Calculations on Te replacing P in tantalum phosphide [#109] (site fraction 1/18) with r2SCAN+rVV10 yield a substitution energy E_sub of 2.8 eV.
Calculations on Cd replacing Hg in stannite Cu₂HgSnS₄ (site fraction 1/4) with PET-OMAD-S (machine-learned potential) yield a substitution energy E_sub of -0.8 eV.
Calculations on TiAgAl₂ (100) [#119] (t_film = 3.9 Å) with r2SCAN meta-GGA yield a vacuum work function of 3.9 eV.
Calculations on TiNi₅Cu₂ (100) [#139] (t_film = 5.4 Å) with r2SCAN+rVV10 yield a γ_surf of 2.7 J/m^2.
Calculations on a substitutional Pb impurity in fcc nickel (site fraction 1/27) with DFT (PBEsol) yield an a-axis lattice constant of 3.509 angstrom, an average nearest-neighbor distance at the 12-coordinate dopant site of 2.553 angstrom and a ΔV/V (per-atom volumes) of 3.984 %.
In experiments on Ta2SnO6 (Cc), the volume is 12.85 Å³/atom (diffraction). Calculations on Ta₂SnO₆ [#12] with MACE-MPA-0 (machine-learned potential) yield a mean atomic volume of 15 Å³ per atom.
Calculations on BaIrGeO₆ [#149] with DFT (PBEsol) (remark: not the ground state; doubtful) yield an elastic constant C44 of 33.22 GPa, a Hill-averaged Poisson ratio of 0.333, a longitudinal wave speed c_L in a polycrystal of 4.844 km/s, a transverse elastic wave velocity in the polycrystal of 2.424 km/s and a θ_D from the mean sound velocity of 332.6 K.
With PBEsol+DMFT, we obtain for ScMnFe₂C [#123] a largest screened d-shell local moment in the paramagnetic phase of 1.362 Bohr magnetons and a max. instantaneous d moment of 2.251 Bohr magnetons.
Calculations on a neutral Co vacancy (next to 12 Co) in TiCo₇ [#225] (32-atom host supercell) with PBEsol+DMFT yield a largest screened d-shell local moment in the paramagnetic phase of 0.635 Bohr magnetons and a max. instantaneous d moment of 1.621 Bohr magnetons.
With HISS, we obtain for Sc₃Rh₄Zn (101̄0) [#166] (t_film = 6.4 Å) a calculated energy band gap of 0.0 eV.
Calculations on Y₄NbN₅ (100) [#79] (t_film = 11.2 Å) with r2SCAN+SOC (remark: doubtful: it includes the strain energy of another functional's geometry) yield a γ_surf of 1.7 J/m^2.
Calculations on Nb₄VIr₅ (110) [#123] (t_film = 4.0 Å) with HSE12 (remark: doubtful) yield a density of states within about 0.2 eV of the Fermi energy of 0.667 states/eV per atom.